Calculated properties

Within PET-MAD-S 1.6 (machine-learned potential), a nanosheet of bismuth sulphide (uniaxial strain εxx = +1.5%, x ∥ shortest lattice vector) is found to have a strain energy of 1.106 meV per atom and a σ2D (uniaxial, tensile positive) of 0.851 N/m.

WV7N8 (P-3m1) was studied in PET-OMat-S (machine-learned potential), where its cell volume per atom equals 8.9 Å3/atom.

Within PBEsol, TaTiW (Imma, no. 74) (-3.6% axial strain in the [001] direction) is found to have a lattice parameter a of 5.212 Å, a lattice parameter b of 5.343 Å, a length of lattice vector c of 7.098 Å, a density ρ of 13.87 g/cm³, a mean nearest-neighbour (NN) spacing of 2.703 Å and a shortest Ta–neighbor distance in the first coordination shell of 2.960 Å.

Within PBEsol, Al3As2P (P3m1, no. 156) (remark: without LO-TO splitting) is found to have a highest-frequency Γ mode without LO–TO splitting of 426 cm⁻¹.

A sheet of As4Se4BrClI2 (+1.5% uniaxial strain along a shortest lattice vector) was studied in PBE (remark: doubtful: the k-points may have missed a band edge, or a crossing of bands), where its E_vac − E_CBM equals 4.10 eV.

A nanosheet of hafnium(IV) selenide (-0.5% in-plane biaxial strain) was studied in BLYP, where its strain energy equals 0.710 meV per atom and its mean in-plane stress (σxx + σyy)/2 (negative in compression) equals -0.510 N/m.

CuMgO2 (P-6m2, no. 187) was studied in vdW-DF-cx (remark: without LO-TO splitting), where its highest-frequency Γ mode without LO–TO splitting equals 518 cm⁻¹.

Cd2GeO6Sn (R3, no. 146) was studied in revPBE (remark: doubtful: it includes the strain energy of another functional's geometry), where its formation energy per atom equals -1.19 eV/atom.

Within PBE, GeSeSn2Te2 (P-3m1, no. 164) (under biaxial strain of +0.8% in the (0001) plane) (remark: doubtful) is found to have a strain energy of 0.459 meV per atom.

Within PBEsol, NbW3 (Cmmm) (+1.5% biaxial strain in the (001) plane) is found to have a cell volume per atom of 16.3 Å3/atom.

Within r2SCAN, CuAlCl4 (Cmmm) (at 6 GPa) is found to have a calculated band gap of 2.12 eV. When CuAlCl4 (P-42c) at ambient pressure is measured, the optical gap is 4.3 eV (powder, diffuse reflectance edge).

SrCaHf2O6 (P4/mmm) was studied in PBEsol, where its cell volume per atom equals 13.6 Å3/atom.

wurtzite indium monobismuthide was studied in PBE, where its G_Hill equals 13.59 GPa, its Young's modulus E in the Hill approximation equals 35.49 GPa, its elastic modulus C11 equals 50.22 GPa, its elastic modulus C12 equals 24.01 GPa, its elastic modulus C13 equals 16.60 GPa and its elastic modulus C33 equals 59.47 GPa.

C8Si7Sn (P3m1, no. 156) (under biaxial strain of +1.6% in the (0001) plane) was studied in GFN1-xTB (tight binding), where its strain energy equals 8.785 meV per atom and its mean in-plane stress σ∥ (positive = tensile) equals 7.428 GPa.

Within PBE, MoO6W (P4mm, no. 99) (-0.8% axial strain in the [100] direction) (remark: without LO-TO splitting) is found to have a highest-frequency Γ mode without LO–TO splitting of 993 cm⁻¹.

Ti4CN3 (Cmmm) (+1% biaxial strain in the (100) plane, other dimensions held) was studied in TPSS, where its electronic DOS in a window of about ±0.2 eV centered on the Fermi energy equals 0.379 states/eV per atom.

GeO4Si (Pmn21, no. 31) was studied in PBE0@PBE, where its calculated minimum direct band gap equals 5.626 eV.

Within PET-OMAD-S (machine-learned potential), CdMg4S5 (R3m, no. 160) is found to have an elastic modulus C44 of 15.37 GPa, an isotropic Poisson ratio (VRH) of 0.367, a polycrystalline longitudinal elastic wave velocity vl of 5.436 km/s, a speed of sound (shear waves, polycrystal) of 2.493 km/s and a Debye temperature ΘD from the average sound velocity of 294.2 K.

Within TPSS, Al3B3N5As (P3m1) is found to have an electronic DOS in a window of about ±0.4 eV centered on the Fermi energy of 0.161 states/eV per atom.

Within r2SCAN+D3(BJ)-ATM, MoS2Se2W (P-6m2, no. 187) is found to have a formation energy per atom of -0.86 eV/atom.

D019 Fe3Sn (P63/mmc, no. 194) (nonmagnetic calculation) was studied in PBEsol, where its electronic DOS in a window of about ±0.2 eV centered on the Fermi energy equals 3.093 states/eV per atom.

Ba2O6SnTi (P4/mmm, no. 123) (+1.2% axial strain in the [001] direction) was studied in rigid-ion Morse (force field), where its cell volume per atom equals 13.5 Å3/atom.

Within GW (G0W0@PBE), SiZrO4 (I-4m2) (-2.4% biaxial strain in the (001) plane) is found to have a calculated band gap of 5.23 eV. When unstrained SiZrO4 (amorphous) is measured, the band gap is 6.0 eV.

CoNi3Si8 (C2/m, no. 12) was studied in GFN1-xTB (tight binding), where its cell volume per atom equals 14.5 Å3/atom.